Calculated properties

formula  space group  system  theory  remark  result  experimental value
rock-salt tin monoarsenide  Fm-3m  -  PBEsol  -  near-Fermi-level density of states (DOS, window half-width ≈ 0.2 eV) 0.311 states/eV per atom; mean magnitude of the group velocity on the Fermi surface 15.12 10⁵ m/s; ħω_p (directional average) 8.917 eV; ⟨ρλ⟩ (orientational average) 9.245 10⁻¹⁶ Ω m²  -
TiTaCu2  Fm-3m  -  r²SCAN+SOC  -  near-Fermi-level density of states (DOS, window half-width ≈ 0.2 eV) 1.135 states/eV per atom; mean magnitude of the group velocity on the Fermi surface 2.044 10⁵ m/s  -
IrAg  P-6m2  using the IrCu cell parameters  PBEsol  -  near-Fermi-level density of states (DOS, window half-width ≈ 0.2 eV) 1.171 states/eV per atom; mean magnitude of the group velocity on the Fermi surface 3.268 10⁵ m/s; ħω_p (directional average) 6.749 eV; ω_p (basal plane) 7.131 eV; Drude ħω_p (c-axis component) 5.913 eV; ⟨ρλ⟩ (orientational average) 5.953 10⁻¹⁶ Ω m²  -
beta1-Cu3Al  Fm-3m  +2.4% biaxial strain in the (001) plane, other dimensions held  PBE  -  near-Fermi-level density of states (DOS, window half-width ≈ 0.2 eV) 0.271 states/eV per atom; mean magnitude of the group velocity on the Fermi surface 11.79 10⁵ m/s  -
ScAl₃ (scandium trialuminide)  Pm-3m  using the RhAl₃ cell parameters  PW91  -  near-Fermi-level density of states (DOS, window half-width ≈ 0.2 eV) 0.263 states/eV per atom; G_Hill 111.4 GPa; Hill Young's modulus E_H 271.6 GPa; elastic constant C11 291.5 GPa; elastic constant C12 96.14 GPa; elastic constant C44 121.6 GPa  unstrained ScAl3 (L1_2, Pm-3m): shear modulus 68 GPa (298 K), Young's modulus 166 GPa (298 K)
HfTaNbN₃  I4mm  -  PBEsol  -  near-Fermi-level density of states (DOS, window half-width ≈ 0.2 eV) 0.381 states/eV per atom; G_Hill 131.2 GPa; Hill Young's modulus E_H 345.1 GPa; elastic constant C11 517.9 GPa; elastic constant C12 326.9 GPa; elastic constant C13 123.1 GPa  -
ordered Nb₀.₅Ta₀.₅Mo  Cmmm  -  AM05  -  near-Fermi-level density of states (DOS, window half-width ≈ 0.2 eV) 0.661 states/eV per atom; mean magnitude of the group velocity on the Fermi surface 6.326 10⁵ m/s  -
CaGaN  P4/nmm  -  LDA  -  near-Fermi-level density of states (DOS, window half-width ≈ 0.2 eV) 0.142 states/eV per atom  -
TaSiC₂  P3m1  -  r²SCAN  -  near-Fermi-level density of states (DOS, window half-width ≈ 0.2 eV) 0.450 states/eV per atom; mean magnitude of the group velocity on the Fermi surface 3.400 10⁵ m/s; ħω_p (directional average) 3.740 eV; ω_p (basal plane) 3.805 eV; Drude ħω_p (c-axis component) 3.606 eV; ⟨ρλ⟩ (orientational average) 14.52 10⁻¹⁶ Ω m²  -
fcc elemental potassium  -  -  PBEsol  -  near-Fermi-level density of states (DOS, window half-width ≈ 0.2 eV) 0.756 states/eV per atom; mean magnitude of the group velocity on the Fermi surface 8.097 10⁵ m/s; G_Hill 1.29 GPa; Hill Young's modulus E_H 3.48 GPa; elastic constant C11 4.21 GPa; elastic constant C12 3.45 GPa  K (Im-3m): Young's modulus 3.52 GPa; K (bcc, Im-3m): shear modulus 1.27 GPa (90 K)
CoAuAl2  Fm-3m  -  PBE  -  near-Fermi-level density of states (DOS, window half-width ≈ 0.2 eV) 0.633 states/eV per atom; mean magnitude of the group velocity on the Fermi surface 4.929 10⁵ m/s  -
alpha-nickel sulphide  P6₃/mmc  -  PBEsol  -  near-Fermi-level density of states (DOS, window half-width ≈ 0.2 eV) 0.613 states/eV per atom; G_Hill 22.78 GPa; Hill Young's modulus E_H 65.26 GPa; elastic constant C11 207.9 GPa; elastic constant C12 157.3 GPa; elastic constant C13 116.8 GPa  -
Cu  Fm-3m  at 4.5 GPa  r²SCAN  -  near-Fermi-level density of states (DOS, window half-width ≈ 0.2 eV) 0.282 states/eV per atom; mean magnitude of the group velocity on the Fermi surface 11.47 10⁵ m/s; ħω_p (directional average) 9.360 eV; ⟨ρλ⟩ (orientational average) 6.473 10⁻¹⁶ Ω m²  Cu (Fm-3m) at ambient pressure: plasma energy 9.3 eV (bulk, Drude parameter)
TiRh3  Pm-3m  on the lattice of HfRh3  SCAN  -  near-Fermi-level density of states (DOS, window half-width ≈ 0.2 eV) 0.940 states/eV per atom; mean magnitude of the group velocity on the Fermi surface 3.918 10⁵ m/s  -
TiAl3-type InPd3  I4/mmm  -  LDA (VWN)  -  near-Fermi-level density of states (DOS, window half-width ≈ 0.2 eV) 0.427 states/eV per atom; mean magnitude of the group velocity on the Fermi surface 6.156 10⁵ m/s  -
L12 ScGa3  Pm-3m  -  WC  -  near-Fermi-level density of states (DOS, window half-width ≈ 0.2 eV) 0.427 states/eV per atom  -
AlCu  Pmmn  -  PBEsol  -  near-Fermi-level density of states (DOS, window half-width ≈ 0.2 eV) 0.245 states/eV per atom; mean magnitude of the group velocity on the Fermi surface 8.234 10⁵ m/s; ħω_p (directional average) 6.641 eV; ⟨ρλ⟩ (orientational average) 11.24 10⁻¹⁶ Ω m²  -
AlB2-type vanadium diboride  -  -  PBE  -  near-Fermi-level density of states (DOS, window half-width ≈ 0.2 eV) 0.394 states/eV per atom; mean magnitude of the group velocity on the Fermi surface 4.992 10⁵ m/s; ħω_p (directional average) 6.100 eV; ω_p (basal plane) 5.834 eV; Drude ħω_p (c-axis component) 6.598 eV; ⟨ρλ⟩ (orientational average) 7.173 10⁻¹⁶ Ω m²  -
AgCuAl₂  R3m  -  PBEsol  -  near-Fermi-level density of states (DOS, window half-width ≈ 0.2 eV) 0.277 states/eV per atom; mean magnitude of the group velocity on the Fermi surface 9.065 10⁵ m/s; G_Hill 42.22 GPa; Hill Young's modulus E_H 112.2 GPa; elastic constant C11 151.4 GPa; elastic constant C12 87.33 GPa  -
HfPt₂Sn  Fm-3m  -  PBEsol+SOC  -  near-Fermi-level density of states (DOS, window half-width ≈ 0.2 eV) 0.520 states/eV per atom; mean magnitude of the group velocity on the Fermi surface 6.286 10⁵ m/s  -
L12 LaTl3  Pm-3m  -  r²SCAN  -  near-Fermi-level density of states (DOS, window half-width ≈ 0.2 eV) 0.534 states/eV per atom  -
AgAu  P3m1  -  PBEsol  -  near-Fermi-level density of states (DOS, window half-width ≈ 0.2 eV) 0.275 states/eV per atom; ħω_p (directional average) 8.441 eV; ω_p (basal plane) 8.873 eV; Drude ħω_p (c-axis component) 7.503 eV; ⟨ρλ⟩ (orientational average) 8.998 10⁻¹⁶ Ω m²; ρλ figure of merit for basal-plane transport 8.066 10⁻¹⁶ Ω m²  Au0.5Ag0.5 (alloy, Fm-3m): plasma energy 9.02 eV (film, Drude term of a Drude plus two-critical-point model)
NiCu  R-3m  on the lattice of PtCu  PBEsol  doubtful  near-Fermi-level density of states (DOS, window half-width ≈ 0.2 eV) 1.111 states/eV per atom; near-E_F spin polarization -50.65 %  -
TaMoN₂  P-6m2  -  r²SCAN+SOC  -  near-Fermi-level density of states (DOS, window half-width ≈ 0.2 eV) 0.361 states/eV per atom  -